Simulation summary

Ga₄AlP₂As₃ (#119) by AM05 (remark: doubtful: it includes the strain energy of another functional's geometry) → formation energy -0.37 eV/atom
Sr2RuO2S2 (I4/mmm), +1.5% biaxial strain in the (110) plane, other dimensions held by WC → net magnetic moment 0.28 μB/atom
TiBi2S6 (Fdd2), +0.75% biaxial strain in the (001) plane by PBE → volume 36.2 Å³/atom
PdAuSn₂ intermetallic (#164), +1% uniaxial strain along [0001] by LDA → density of states within about 0.2 eV of the Fermi level 0.338 states/eV per atom, mean Fermi velocity 9.752 10⁵ m/s
In2PAs (P-4m2), -1% uniaxial strain along [001] by LDA → volume 26.2 Å³/atom
CuAu-ordered AgInSe₂ (#115), +3% biaxial strain in the (110) plane by MACE-MPA-0+D3(BJ) (machine-learned potential) → lowest optical phonon at the zone centre (negative if imaginary) 24.20 cm⁻¹
cubic BaTiO₃ (#221) by WC → calculated smallest direct gap 1.891 eV; vs measured: band gap = 3.41 eV (thermal gap from high-temperature equilibrium conductivity (above 600 C), conductivity minimum vs PO2)
A15 Nb₃Ga, +3% uniaxial strain along [001] by LDA → calculated band gap 0.00 eV; vs measured: unstrained Nb3Ga (Pm-3n): band gap = 0 eV (a metal, no gap)